First-principles data

Calculations on Ba3InO (space group Pm-3m) with DFT (LDA) yield a DOS within ~0.2 eV of E_F of 0.911 states/eV per atom.
With DFT (LDA), we obtain for Co3Ni (space group P-6m2, #187) ((0001) biaxial strain, ε = -0.5%) a cell volume per atom of 10 Å³/atom.
With PET-MAD-S 1.6 (machine-learned potential), we obtain for As5In6P (space group R3, #146) a bulk modulus K of 58 GPa.
With PET-OMat-S (machine-learned potential), we obtain for MoO8Ta2 (space group Cmm2, #35) a cell volume per atom of 14 Å³/atom.
With r²SCAN+D3(BJ), we obtain for zirconium orthogermanate (space group P4/nbm, #125) (+2% biaxial strain in (001), no Poisson relaxation) (remark: doubtful) an orientationally averaged effective hole mass (harmonic average) of 2.218 m_0.
Calculations on AlBrS (space group P2_1/m, #11) with r²SCAN+D3(BJ) yield a bulk modulus K of 15 GPa.
Calculations on STe5Y4 (space group C2/m, #12) with DFT-PBEsol yield a DOS within ~0.2 eV of E_F of 0.198 states/eV per atom, a modulus of rigidity (Hill average) of 19.82 GPa, a VRH Young's modulus of 49.95 GPa, a Poisson's ratio ν_H in the Hill approximation of 0.260, a speed of sound (longitudinal, polycrystalline) of 3.340 km s⁻¹ and a v_t (polycrystal) of 1.902 km s⁻¹.
Calculations on Cd3STe2 (space group Imm2, #44) with WC yield a calculated VBM–CBM gap of 0.6 eV.
In the lab, MgTiO3 (LiNbO3-type, R3c) shows a = 5.077, c = 13.716 Å (quenched from 21 GPa and 1600 °C, measured at ambient pressure, powder X-ray diffraction). In the lab, unstrained MgTiO3 (rhombohedral, R-3) shows a density of 3.84 g/cm³. Calculations on LiNbO3-type magnesium metatitanate (space group R3c, #161) (uniaxially strained by +0.75% along [1-100]) with DFT-HSE06 yield a lattice parameter along the a axis of 5.085 Å, a unit-cell edge length c of 13.68 Å, a crystal density of 3.929 g/cm^3, a mean nearest-neighbor separation of 1.882 Å, a minimum first-shell coordination distance d_min of Mg of 2.044 Å and a longest Mg–neighbour distance in the first coordination sphere of 2.148 Å.
Calculations on AlP2Pt10Ti (space group I4/mmm, #139) with N12-SX yield a DOS within ~0.4 eV of E_F of 0.306 states/eV per atom.
With vdW-DF-C09, we obtain for La4GeP2Se (space group P2/m) a DOS within ~0.4 eV of E_F of 0.331 states/eV per atom.
Calculations on CrMn6Ta5 (space group Immm, #71) with DFT-r2SCAN yield a DOS within ~0.4 eV of E_F of 0.543 states/eV per atom.
Experimentally, Fe3Si (Fm-3m) has a C12 of 156 GPa (single crystal, 293 K, ultrasonic), a C44 of 135 GPa (single crystal, 293 K, ultrasonic) and an ordered moment of 1.35 μB (DO3 ordered, for Fe, polarized neutron diffraction). Calculations on D03 triiron silicide with DFT-r2SCAN yield an elastic modulus C12 of 172.5 GPa, an elastic modulus C44 of 131.7 GPa, a max. atomic spin moment m_s of 2.658 μ_B and a Poisson's ratio ν_H in the Hill approximation of 0.364.
Calculations on Ag7Cu (space group P4/mmm, #123) with PET-OMAD-S (machine-learned potential) yield a cell volume per atom of 16 Å³/atom.
Calculations on C14H4Te12 (space group P-1, #2) with HSE06+D3(BJ) yield a calculated minimum direct band gap of 1.104 eV.
Calculations on BaIrO6Pt (space group P312, #149) with DFT-HSE06 yield a ΔE_f of -1.1 eV atom⁻¹.
Calculations on AlIn5P6 (space group Pm, #6) ((010) biaxial strain, ε = +0.75%) with MACE-MPA-0 (machine-learned potential) yield a cell volume per atom of 26 Å³/atom.
Calculations on Ti3VCrN5 (space group R3m) (-1% biaxial strain in the (0001) plane) with DFT-r2SCAN yield a DOS within ~0.2 eV of E_F of 0.451 states/eV per atom, a spin polarization near the Fermi level of 11.14 % and a max. atomic spin moment m_s of 2.395 μ_B.
Experiment gives GeS2 (I-42d) a volume of 22.88 Å³/atom (diffraction). With rev-vdW-DF2, we obtain for 1T-germanium(IV) sulfide a cell volume per atom of 20 Å³/atom.
Calculations on Cl4GeLi2 (space group I4/mmm, #139) with rev-vdW-DF2 yield a cell volume per atom of 25 Å³/atom.
With LC-ωPBE, we obtain for Cs2PtSb2 (space group Cmcm, #63) a calculated minimum direct band gap of 5.487 eV.
With DFT-PBEsol, we obtain for AuFSrTe (space group P4/nmm, #129) an orientationally averaged effective hole mass (harmonic average) of 0.321 m_0.
Calculations on S2Se2SnTi (space group Cm, #8) (uniaxially strained by -2.4% along [010]) with HISS yield a calculated VBM–CBM gap of 0.0 eV.
Calculations on Co3MnNi3Pt (space group Amm2, #38) with DFT-PBEsol yield a cell volume per atom of 11 Å³/atom.
Calculations on SrCaAu2Si2 (space group P-3m1) with DFT-HSE06 yield a DOS within ~0.2 eV of E_F of 0.499 states/eV per atom.
With r²SCAN-L, we obtain for BaBiCaO6Sn (space group F-43m, #216) a cell volume per atom of 15 Å³/atom.
Calculations on GePdTi (space group Pnma, #62) ((100) biaxial strain, ε = -1%) with vdW-DF3-opt1 yield a DOS within ~0.4 eV of E_F of 0.466 states/eV per atom.
Calculations on AlIrTaTc (space group P4_2/mmc, #131) with LDA (VWN) yield a DOS within ~0.2 eV of E_F of 0.148 states/eV per atom.
Calculations on GdAgSe2 (space group I41md) (at 3 GPa) with DFT-PBEsol yield a change in cell volume of -6.317 %.
With DFT-PBEsol, we obtain for IrMoTa6W4 (space group Imm2, #44) a cell volume per atom of 16 Å³/atom.
With PBEsol+SOC, we obtain for CsCuF6 (space group R-3) (+0.5% biaxial strain in the (10-10) plane) a calculated VBM–CBM gap of 0.9 eV.
Calculations on As4B3In3Sb2 (space group P3m1, #156) with DFT-HSE06 (remark: doubtful: it includes the strain energy of another functional's geometry) yield a ΔE_f of 0.3 eV atom⁻¹.